DFT-PBE gives ordered Hf1.5Zr0.5N (Amm2) a cell length a of 3.271 angstrom, a unit-cell parameter b of 7.565 angstrom, a cell length c of 7.620 angstrom, a volumetric mass density of 11.53 g/cm^3, a mean nearest-neighbour distance of 2.242 angstrom and a shortest Hf–neighbor distance in the first coordination shell of 2.236 angstrom.
DFT-PBEsol predicts that CoPdNi2Ge4 (Pm) (-1.2% (001) biaxial strain) has a cell length a of 5.352 angstrom, a unit-cell parameter b of 3.370 angstrom, a cell length c of 6.005 angstrom, a volumetric mass density of 8.789 g/cm^3, a mean nearest-neighbour distance of 2.343 angstrom and a shortest Ge–neighbor distance in the first coordination shell of 2.272 angstrom.
DFT-PBE gives GeBiSbTe4 (I-4m2) (at a pressure of 0.5 GPa) a cell length a of 6.161 angstrom, a cell length c of 12.09 angstrom, a volumetric mass density of 6.612 g/cm^3, a mean nearest-neighbour distance of 3.035 angstrom, a shortest Sb–neighbor distance in the first coordination shell of 3.070 angstrom and a longest Sb bond length in the first coordination shell of 3.083 angstrom.
DFT-PBEsol predicts that ordered Hf0.5Zr0.25Ti0.25O2 (P-42m) has a cell length a of 5.024 angstrom, a cell length c of 5.037 angstrom, a volumetric mass density of 8.151 g/cm^3, a mean nearest-neighbour distance of 1.989 angstrom, a shortest Hf–neighbor distance in the first coordination shell of 2.077 angstrom and a longest Hf bond length in the first coordination shell of 2.301 angstrom.
DFT-PBEsol predicts that Li3V3S5Se (Cm) has a cell length a of 17.13 angstrom, a unit-cell parameter b of 3.296 angstrom, a cell length c of 6.282 angstrom, a volumetric mass density of 3.866 g/cm^3, a mean nearest-neighbour distance of 2.368 angstrom and a conventional-cell β of 90.05 degrees.
DFT-PBE gives ScIrCo (Pnma) a cell length a of 6.646 angstrom, a unit-cell parameter b of 3.979 angstrom and a cell length c of 7.277 angstrom.
DFT-PBE predicts that HfWN (Cm) has a cell length a of 5.337 angstrom, a unit-cell parameter b of 9.217 angstrom, a cell length c of 4.986 angstrom, a volumetric mass density of 15.29 g/cm^3, a mean nearest-neighbour distance of 2.131 angstrom and a conventional-cell β of 90.01 degrees.
DFT-PBE gives CaCo6Sb3As (P-6m2) a cell length a of 7.173 angstrom and a cell length c of 3.807 angstrom.
DFT-PBEsol predicts that Tl3AsS3 (R3m) has a cell length a of 9.446 angstrom, a cell length c of 6.975 angstrom, a volumetric mass density of 7.248 g/cm^3, a mean nearest-neighbour distance of 2.586 angstrom, a shortest As–neighbor distance in the first coordination shell of 2.270 angstrom and a longest As bond length in the first coordination shell of 2.270 angstrom. As measured, it has a = 9.571, c = 6.989 Å (single crystal, single-crystal diffraction) and a density of 7.18 g/cm³ (ellisite, calculated from X-ray cell).
DFT-r2SCAN gives Ti3Pt3GeSi2 (P-62m) (+1% (0001) biaxial strain) a cell length a of 6.496 angstrom, a cell length c of 3.776 angstrom, a volumetric mass density of 10.32 g/cm^3, a mean nearest-neighbour distance of 2.517 angstrom, a shortest Ge–neighbor distance in the first coordination shell of 2.581 angstrom and a longest Ge bond length in the first coordination shell of 2.699 angstrom.
DFT-PBEsol gives Pt6CoNiSi8 (Cm) (+1% biaxial strain in the (001) plane) a cell length a of 11.86 angstrom, a unit-cell parameter b of 7.142 angstrom, a cell length c of 5.381 angstrom, a volumetric mass density of 11.02 g/cm^3, a mean nearest-neighbour distance of 2.360 angstrom and a shortest Si–neighbor distance in the first coordination shell of 2.310 angstrom.
DFT-PBE gives ordered In0.5Ga0.5P0.5Sb0.5 (P3m1) a cell length a of 4.291 angstrom, a cell length c of 21.20 angstrom, a volumetric mass density of 4.970 g/cm^3 and a mean nearest-neighbour distance of 2.554 angstrom.
DFT-PBEsol gives Cu2MnSiTe4 (I-42m) (at a pressure of 4 GPa) a cell length a of 5.884 angstrom, a cell length c of 11.42 angstrom, a volumetric mass density of 6.054 g/cm^3, a mean nearest-neighbour distance of 2.505 angstrom and a ⟨d⟩ from the Mn site to its 4 NNs of 2.603 angstrom.
DFT-PBEsol predicts that Sr2PbZrO6 (Fm-3m) has a cell length a of 8.351 angstrom, a volumetric mass density of 6.497 g/cm^3 and a mean nearest-neighbour distance of 2.240 angstrom.
DFT-PBE gives Fe5Mo3 (Im-3m) (+1.2% (111) biaxial strain) a cell length a of 5.965 angstrom, a volumetric mass density of 8.874 g/cm^3, a mean nearest-neighbour distance of 2.546 angstrom, a shortest Mo–neighbor distance in the first coordination shell of 2.546 angstrom, a longest Mo bond length in the first coordination shell of 2.595 angstrom and a lattice strain perpendicular to the (111) planes of -0.947 %.
PBE+D3(BJ) gives NbPBr (P-6m2) (-1.5% biaxial strain in the (0001) plane) a cell length a of 3.310 angstrom, a cell length c of 24.36 angstrom, a volumetric mass density of 5.857 g/cm^3, a mean nearest-neighbour distance of 2.544 angstrom, a shortest Nb–neighbor distance in the first coordination shell of 2.435 angstrom and a longest Nb bond length in the first coordination shell of 2.678 angstrom.